Compound & Space group & Case & Method & Remark & Result & lab value \\
\hline
wurtzite GaN & - & - & r2SCAN & without LO-TO splitting & top zone-centre optical mode 696 1/cm & highest zone-centre phonon = 692 cm⁻¹ (300 K, inelastic x-ray scattering) \\
ordered ZnSiAs$_{1.5}$P$_{0.5}$ & Fmm2, orthorhombic & temperature: 300, doping: 18 & scattering in proportion to the density of states in r2SCAN with spin-orbit coupling & - & Seebeck coefficient at 300 K and an electron concentration of 10¹⁸ cm⁻³ with a scattering rate proportional to the density of states -242 μV K⁻¹; thermopower at 300 K for hole doping of 10¹⁸ cm⁻³ (scattering rate ∝ DOS) 334 μV K⁻¹ & - \\
ordered CuI$_{0.5}$Br$_{0.5}$ & I$\bar{4}$2d, tetragonal & - & DD-r2SCANH with spin-orbit coupling & - & computed electronic band gap 2.77 eV & - \\
Ba$_2$Sb$_2$HCl & Pm, monoclinic & - & r2SCAN+rVV10 & - & formation energy per atom -1.30 eV atom⁻¹ & - \\
ordered K$_{0.5}$Na$_{0.5}$NbO$_3$ & Cm, monoclinic & - & r2SCAN & - & computed electronic band gap 2.30 eV & - \\
MnSbSe2Cl & C2/m & - & r2SCAN+rVV10 & - & m$_e$* 0.38 m_0 & - \\
Sr$_2$PbO$_3$ & Imm2, orthorhombic & - & r2SCAN+rVV10 & - & magnetization M 0.00 μB per atom & - \\
Li$_3$Rh & P$\bar{3}$m1, trigonal & - & r2SCAN+D4 & - & maximum local moment m$_{max}$ 0.62 μ_B; saturation magnetization 0.12 T; modulus of the electron spin polarization P(E$_F$) 25 %; energy of the lowest non-ferromagnetic order relative to the ferromagnetic state 11 meV per magnetic atom & - \\
SrGa$_2$SbH$_2$ & Cm, monoclinic & - & r2SCAN & - & average volume per atom 21.0 Å^3/atom & - \\
NaGe2H2(OH) & R-3m & - & r2SCAN+rVV10, averaged at 300 K & - & avg. m$_h$* 0.43 m_0 & - \\
NbMo$_2$ReTe$_8$ & Pmm2, orthorhombic & - & r2SCAN, averaged at 300 K & - & avg. m$_h$* 2.02 m_0 & - \\
Sb$_2$SiO$_5$ & Cmc2$_1$, orthorhombic & - & r2SCAN & - & average volume per atom 13.7 Å^3/atom & - \\
RaAgAu & P-6m2 & wavelength: 633, thickness: 10 & r2SCAN & - & b* (yellowness/blueness) 4; CIELAB chroma C*$_{ab}$ 6; flat-surface absorptance averaged over the solar spectrum 46 %; T$_{vis}$ (daylight, 10 nm thick film) 35 %; width of the photon-energy interval showing hyperbolic behaviour 0.00 eV; polarization contrast in reflectance at 633 nm 26 points & - \\
WOsBe & Ima2, orthorhombic & - & r2SCAN & - & average volume per atom 12.3 Å^3/atom & - \\
lanarkite (Pb$_2$O(SO$_4$)) & - & - & r2SCAN+rVV10 & - & highest Γ-point phonon frequency without LO–TO splitting 1092 1/cm; position of the strongest Raman peak between 120 and 400 cm⁻¹ 154 1/cm; scattering efficiency S of the strongest band at Raman shifts from 120 to 400 cm⁻¹ 214.6 10⁻⁹ per cm and steradian; Raman efficiency summed over all non-longitudinal modes between 120 and 400 cm⁻¹ 325.5 10⁻⁹ per cm and steradian; area of the dominant Raman band in the 120–400 cm⁻¹ window normalised to the whole-spectrum area 29 % & - \\
CaHgPb$_2$ & P4/mmm, tetragonal & - & r2SCAN & - & average volume per atom 27.7 Å^3/atom & - \\